We ran HSE06 hybrid DFT on F8Ge2Hf (C2/m) and found that its theoretical minimum vertical gap between the valence and conduction bands is 6.21 eV.
When BaLu2Te4 (Pnma) is calculated with HSEsol, the theoretical minimum vertical gap between the valence and conduction bands is 1.21 eV, the theoretical fundamental gap including spin–orbit effects is 0.95 eV, the volumetric mass density is 7.09 g/cm^3 and the energy above the lowest-energy combination of other phases is -43 meV atom⁻¹.
When IrLaO3 (Pnma) is calculated with HSE06 hybrid DFT, the theoretical minimum vertical gap between the valence and conduction bands is 2.32 eV and the theoretical fundamental gap including spin–orbit effects is 2.19 eV.
When AsBa5KO2Si (Pmc21) is calculated with HSE06 hybrid DFT, the theoretical minimum vertical gap between the valence and conduction bands is 0.58 eV and the theoretical fundamental gap including spin–orbit effects is 0.58 eV.
We ran r2SCAN meta-GGA on Mg4O10Ti3 (C2) and found that its theoretical minimum vertical gap between the valence and conduction bands is 3.54 eV.
We ran r2SCAN meta-GGA on ReBeCN (P63mc) and found that its theoretical minimum vertical gap between the valence and conduction bands is 2.03 eV.
When H6MgNa2Ru (Fm-3m) is calculated with HSE06 hybrid DFT, the theoretical minimum vertical gap between the valence and conduction bands is 2.71 eV and the theoretical fundamental gap including spin–orbit effects is 2.64 eV.
When cubic perovskite BaO3Ti is calculated with HSE06 hybrid DFT, the theoretical minimum vertical gap between the valence and conduction bands is 3.33 eV, the theoretical fundamental gap including spin–orbit effects is 3.24 eV, the volumetric mass density is 6.16 g/cm^3 and the energy above the lowest-energy combination of other phases is 12 meV atom⁻¹. In experiments on it, the band gap is 3.41 eV (thermal gap from high-temperature equilibrium conductivity (above 600 C), conductivity minimum vs PO2) and the density is 6.02 g/cm³ (cubic).
When GeS4SeTi2 (P21/m) is calculated with HSE06 hybrid DFT, the theoretical minimum vertical gap between the valence and conduction bands is 0.43 eV, the theoretical fundamental gap including spin–orbit effects is 0.32 eV, the volumetric mass density is 3.31 g/cm^3 and the energy above the lowest-energy combination of other phases is 19 meV atom⁻¹.
When LiSSbSe (Pnma) is calculated with HSE06 hybrid DFT, the theoretical minimum vertical gap between the valence and conduction bands is 2.04 eV.
When H3KO4Ti (R-3c) is calculated with HSE06 hybrid DFT, the theoretical minimum vertical gap between the valence and conduction bands is 6.78 eV, the volumetric mass density is 2.07 g/cm^3 and the energy above the lowest-energy combination of other phases is 38 meV atom⁻¹.
We ran HSE06 hybrid DFT on NaSiB3 (R-3m) and found that its theoretical minimum vertical gap between the valence and conduction bands is 3.56 eV.
When NaSr3SbO6 (C2) is calculated with HSE06 hybrid DFT, the theoretical minimum vertical gap between the valence and conduction bands is 4.16 eV.
We ran HSE06 hybrid DFT on Sr3O2(OH)2 (R-3m) and found that its theoretical minimum vertical gap between the valence and conduction bands is 5.24 eV.
We ran HSE06 hybrid DFT on CaEr2S4 (Pnma) (remark: 4f levels left out) and found that its theoretical minimum vertical gap between the valence and conduction bands is 2.42 eV.
When GeMg23N16 (P1) is calculated with r2SCANh, the theoretical minimum vertical gap between the valence and conduction bands is 1.95 eV, the theoretical fundamental gap including spin–orbit effects is 1.23 eV, the volumetric mass density is 2.90 g/cm^3 and the energy above the lowest-energy combination of other phases is 73 meV atom⁻¹.
We ran HSE06 hybrid DFT on MgPtO2(OH)2 (P63/m) and found that its theoretical minimum vertical gap between the valence and conduction bands is 3.65 eV.
We ran HSE06 hybrid DFT on Ba2Pt3O8 (R-3m) and found that its theoretical minimum vertical gap between the valence and conduction bands is 2.11 eV.
When O5V2 (P42/m) is calculated with HSE06 hybrid DFT, the theoretical minimum vertical gap between the valence and conduction bands is 3.99 eV. As measured, O5V2 (Pmmn) has a smallest direct gap of 2.3 eV (powder, diffuse reflectance).
We ran HSE06 hybrid DFT on Se4Sn3Sr (Pm) and found that its theoretical minimum vertical gap between the valence and conduction bands is 0.96 eV and its theoretical fundamental gap including spin–orbit effects is 0.84 eV.
When Al2S4Zn (Fd-3m) is calculated with HSEsol, the theoretical minimum vertical gap between the valence and conduction bands is 3.39 eV, the volumetric mass density is 3.34 g/cm^3 and the energy above the lowest-energy combination of other phases is -45 meV atom⁻¹. Experimentally, it has a density of 3.3 g/cm³ (spinel).
We ran HSE06 hybrid DFT on F5H2NSc2 (C2) and found that its theoretical minimum vertical gap between the valence and conduction bands is 6.51 eV.
When LaNb3O9 (Pna21) is calculated with HSE06 hybrid DFT, the theoretical minimum vertical gap between the valence and conduction bands is 3.67 eV.
When Cl12Sc2Sn3 (Pm) is calculated with HSE06 hybrid DFT, the theoretical minimum vertical gap between the valence and conduction bands is 3.85 eV and the theoretical fundamental gap including spin–orbit effects is 3.78 eV.